Calculated properties

## three-layer Aurivillius La2Bi2Ti3O12
HSE06 results
calculated direct band gap: 3.91 eV
calculated fundamental gap including spin–orbit effects: 3.45 eV
ρ: 7.16 g/cm³
energy above the lowest-energy combination of other phases: 7 meV atom⁻¹

## InBr3 [R-3m], temperature: 300
r2SCAN results
κL,c(300 K) from DFT (r2SCAN) + phonon BTE: 0.44 W/m-K

## ErBO3 (erbium borate) [P-1]
PBE0 results
ρ: 7.59 g/cm³
energy above the lowest-energy combination of other phases: 66 meV atom⁻¹

## orthorhombic neodymium borate
HSE06 results
remark: 4f levels left out
calculated band gap Eg: 6.4 eV

## ScPd2Sb [Fm-3m]
r²SCAN+rVV10 results
calculated band gap Eg: 0.0 eV

## BeScAlTiO6 [Pna21]
HSE06 results
calculated direct band gap: 5.29 eV

## BaCu6O4 [P21/c]
r²SCANh results
magnetic moment: 0.0 μB per atom

## YZn3 [Pnma]
r2SCAN results
ρ: 6.55 g/cm³
energy above the lowest-energy combination of other phases: -4 meV atom⁻¹
atomisation energy per atom: 2.54 eV atom⁻¹
electronic density of states at the Fermi level N(EF): 0.42 per eV per atom

## Sc2Zr3Sn3B [P63/mcm]
r2SCAN results
heat of formation: -0.8 eV atom⁻¹

## Cu9Sc5Se12 [P2]
HSE06 results
calculated direct band gap: 1.55 eV

## MgZnSeS [P3m1]
HSE06 results
calculated band gap Eg: 3.0 eV

## Li2HfMoO6 [R3]
r²SCAN+U results
cell volume per atom: 11 Å3/atom

## Fe3Pd [Fm-3m]
r2SCAN results
largest local moment: 3.17 μ_B
magnetization: 2.09 T
abs((N_↑ − N_↓)/(N_↑ + N_↓)) at EF: 57 %
ferromagnetic stabilization energy relative to the lowest competing magnetic order: 171 meV per magnetic atom

## LiAl7 [Fm-3m]
r2SCAN results
ρ: 2.54 g/cm³
energy above the lowest-energy combination of other phases: 14 meV atom⁻¹
atomisation energy per atom: 3.37 eV atom⁻¹
electronic density of states at the Fermi level N(EF): 0.35 per eV per atom

## Ta6Co16Si7 [Fm-3m]
r2SCAN results
remark: the magnetic order is undecided
largest local moment: 1.11 μ_B
magnetization: 0.00 T
abs((N_↑ − N_↓)/(N_↑ + N_↓)) at EF: 0.00 %
ferromagnetic stabilization energy relative to the lowest competing magnetic order: -9 meV per magnetic atom

## HgAsP [C2221]
r²SCAN+rVV10 results
cell volume per atom: 24 Å3/atom

## Ti8Ta5N15 [P-1]
r2SCAN results
hyperbolic bandwidth: 0.00 eV
C* value in CIELAB colour space: 36
L*: 81
a* value: 0.00
CIELAB yellow-blue coordinate b*: 36
lowest principal plasma energy: 2.31 eV

## Tl2Pb [P-3m1]
r2SCAN results
cell volume per atom: 30 Å3/atom

## Bi2CdS4 [R-3m]
Meep, on r²SCAN+D4 with the gap of HSE06 results
wire-grid PER at 365 nm: 40.0 dB
transmittance of the wire-grid polariser at a wavelength of 365 nm: 49 %

## Ni3GeO5 [P-31m]
r²SCAN+U results
ρ: 4.81 g/cm³
energy above the lowest-energy combination of other phases: 197 meV atom⁻¹

## Sr3WO6 [Cc]
r²SCANh results
cell volume per atom: 14 Å3/atom

## Mn4CuGa2 [I4/mmm], (105) face
r2SCAN results
work function: 4.2 eV

## VO(PO4) (oxovanadium(V) phosphate) [P4/n]
r²SCAN+U results
calculated band gap Eg: 2.4 eV

## W2Si3O12 [R-3c], (10-14) face
r2SCAN results
E_surf: 0.8 J/m2

## AgHgCdInS4 [Pc]
r²SCAN+rVV10 results
heat of formation: -0.5 eV atom⁻¹

## V3Mn15Fe3Si7 [R3]
r2SCAN results
ρ: 7.16 g/cm³
energy above the lowest-energy combination of other phases: 39 meV atom⁻¹
atomisation energy per atom: 4.20 eV atom⁻¹
electronic density of states at the Fermi level N(EF): 0.34 per eV per atom

## ordered Sn0.5Si0.5O2 [P21/c]
r2SCAN results
heat of formation: -2.3 eV atom⁻¹

## TiMoSi4 [F222], spin-orbit: if heavy
r2SCAN results
minimum over directions of the phonon-limited resistivity ρ at room temperature (r2SCAN, with SOC correction if any): 22.32 micro-ohm cm
ρ_max/ρ_min over directions (r2SCAN, SOC-corrected where applicable): 1.29
phonon-limited resistivity at 77 K from the Ziman formula (r2SCAN, including any spin-orbit correction): 2.04 micro-ohm cm
relative increase in electron-phonon resistivity with temperature at room temperature in r²SCAN (spin-orbit correction included, if any): 0.415 % per K
electron momentum relaxation time at room temperature (Drude model): 18.2 fs
Drude plasma frequency calculated with r2SCAN: 3.22 eV

## ordered Hg0.5Cd0.5I2 [I-4]
at 0 K, r²SCAN results
maximum clamped Pockels coefficient r^S: 17.48 pm/V
largest clamped electro-optic figure of merit n³r/ε with ε along the field: 16.38 pm/V
clamped Pockels figure of merit n³r maximised over direction: 155.1 pm/V

## Sb2O3 (antimony sesquioxide) [P212121]
HSE06 results
calculated direct band gap: 3.72 eV
measured: Sb2O3 (Pccn): optical gap 3.32 eV (taking the transition as direct, at an unstated temperature, by diffuse reflectance, on a powder)

## tangeite (CaCuVO4(OH)), temperature: 300
Boltzmann equation in PET-OMat, on a structure that the potential relaxed and DFT didn't results
average phonon linewidth-to-frequency ratio at room temperature from the Boltzmann transport equation with a machine-learned interatomic potential: 7.11 %
κC/(κP + κC) at room temperature (phonon BTE, ML potential): 52.69 %
four-phonon scattering rate normalized to the total rate for heat-carrying phonons at room temperature (BTE with MLP force constants): 18.5 %
MFP below which phonons contribute 50% of κ_lat at room temperature (ML potential, BTE): 4.4 nm

## GaNb3S6 [Cm]
HSE06 results
ρ: 4.67 g/cm³
energy above the lowest-energy combination of other phases: 77 meV atom⁻¹